DFT results

PET-MAD-S 1.6+D3(BJ) (machine-learned potential) gives SnTi3Si4S16 [I-4m2] (remark: doubtful: the cell and its end members may not have kept one structure) an alloy formation enthalpy from the P-4m2 parent compounds SnSiS4 and TiSiS4 of -3.430 meV per atom.
r²SCAN+rVV10 predicts that a neutral P vacancy in BP [P63/mmc] (48-atom cell) has a mean outward relaxation of the nearest neighbours around the defect of -0.104 Å and a maximum displacement of a host atom from its unrelaxed position of 0.104 Å.
DFT (PBE) gives Nb2CO [R-3m] a N(E) within ~0.4 eV of EF of 0.334 states/eV per atom.
PET-OMat-S (machine-learned potential) predicts that RuCoCuAl3 [Amm2] has a mean atomic volume of 12.8 Å³/atom.
HSEsol predicts that ordered Mg0.5Hg0.5S [R3m] has a calculated largest gap near EF of 1.647 eV and a calculated E_gap (HOMO-LUMO) of 1.647 eV.
PBE+D3 predicts that an atomically thin sheet of GeSSe [P3m1] (3L) (remark: doubtful) has a work function φ of 5.92 eV.
WC gives L10 PtCo(110) surface [P4/mmm] (9.5 Å slab) a magnetic moment per atom of 1.20 μ_B/atom.
DFT (PBEsol) gives a neutral missing Co atom (VCo) (site 1 of 2) in Co2Li [P63/mmc] (in the lithium-rich limit, using a cell of 36 atoms) a ΔEf of 1.59 eV.
SCAN predicts that zinc-blende gallium antimonide(110) surface (8.6 Å slab) has an ionization potential of 4.63 eV. As measured, it has an ionisation energy of 4.76 eV (single crystal, (110) face, photoelectric threshold).
PET-MAD-S 1.6 (machine-learned potential) gives SnSi2Ge3(010) surface [Imm2] (6.1-Å-thick slab passivated with hydrogen) a surface energy γ relative to the bulk crystal and gas-phase H2 of 0.326 J m⁻².
DFT (PBE) predicts that the (100) surface of CsScF4 [I-4m2] (8.1 Å film) has an ionization potential of 8.01 eV.
DFT (PBEsol) gives cubic zirconium mononitride(001) surface (6.8 Å slab) a nearest-neighbor distance averaged over all atoms of 2.210 Å, a height difference between the highest and lowest nuclei in the film of 4.700 Å and a min. internuclear distance of 2.141 Å.
DFT (PBEsol) gives Fe replacing Ga (FeGa) (site 2 of 4) in ordered Ga0.8Al0.2As [Cm] (site fraction 1/12) (remark: doubtful: the moment doesn't fit the electron count, so bands are partly filled on this k-mesh) a net magnetic moment of the simulation cell (spin only) of 3.875 μ_B and a maximum atom-resolved spin moment of 2.856 μ_B.
DFT (PBE) predicts that α-chromium metal (remark: doubtful) has a N(E) within ~0.4 eV of EF of 0.767 states/eV per atom, a direction-averaged ωp of 7.074 eV and a direction-averaged ρλ of 5.934 10⁻¹⁶ Ω m².
MACE-MPA-0 (machine-learned potential) gives InAl2ScO6 [Cm] a bulk elastic modulus of 155 GPa.
DFT (PBE) gives L12 Ni3Pd [Pm-3m] a lattice parameter a of 3.645 Å, a density ρ of 9.685 g/cm³, a nearest-neighbor distance averaged over all atoms of 2.578 Å and a min. internuclear distance of 2.578 Å.
DFT-LDA gives Sn3AlZr5 [P63/mcm] a N(E) within ~0.4 eV of EF of 0.599 states/eV per atom.
DFT (PBEsol) predicts that Sb replacing Si (SbSi) (site 2 of 2) in ordered Sn0.2Si0.3Ge0.5 [I-4m2] (site fraction 1/9) has a lattice parameter a of 4.118 Å, a lattice parameter c of 29.03 Å, an average nearest-neighbor distance at the 4-coordinate dopant site of 2.670 Å and a ΔV/V (per-atom volumes) of 2.419 %.
DFT (PBEsol) gives an atomically thin sheet of ordered As2Se0.5S2.5 an EA of 3.80 eV.
DFT (PBEsol) gives P substituting for S (next to 2 In and 1 Sn) in In4SnS8 [R3m] (1 in 16) a substitutional energy of 2.24 eV.
PBE+U predicts that SnTiBa2O6 [Fm-3m] has a calculated band gap of 2.31 eV.
DFT (PBE) gives the (11-20) surface of Cd4HgS5 [R3m] (4.2 Å film) an ionization potential of 5.90 eV.
r2SCAN meta-GGA gives Pb3SSe2(001) surface [Immm] (13.0 Å slab) (remark: doubtful: it includes the strain energy of another functional's geometry) a surface energy γ of 0.33 J m⁻².
DFT (PBEsol) gives Sc3In2N5 [Immm] a lattice parameter a of 3.225 Å, a cell length b of 4.548 Å and a lattice parameter c of 15.98 Å.
DFT (PBEsol) predicts that Na2LiSbO4 [P-6m2] (under -1% of biaxial strain in the (0001) plane (on the ordered crystal's own axes)) has a lattice parameter a of 3.566 Å and a lattice parameter c of 9.314 Å.
DFT-LDA gives BiNaSe2 [I41/amd] a mean atomic volume of 25.1 Å³/atom.
DFT-LDA gives Mo2Ti2CN3(100) surface [Imm2] (4.3 Å slab) a work function φ of 4.28 eV.
DFT (PBE) gives a neutral O vacancy in KCaCO3F [P-6m2] (28-atom cell) a mean outward relaxation of the nearest neighbours around the defect of -0.242 Å and a maximum displacement of a host atom from its unrelaxed position of 0.242 Å.
DFT (PBEsol) predicts that Mn2SmSi2 [I4/mmm] has a lattice parameter a of 3.878 Å and a lattice parameter c of 10.40 Å. Experimentally, it has a = 3.973, c = 10.503 Å (tetragonal ThCr2Si2-type, 300 K, powder XRD).
HSEsol predicts that VLuS4 [I41/amd] has a calculated band gap of 1.31 eV.
HSE06@PBE predicts that scheelite zirconium germanate(001) surface (10.5 Å slab) has an EA of 3.08 eV.
vdW-DF-C09 predicts that Mg2Zn4S3Te3 [Cm] has a mean atomic volume of 24.9 Å³/atom.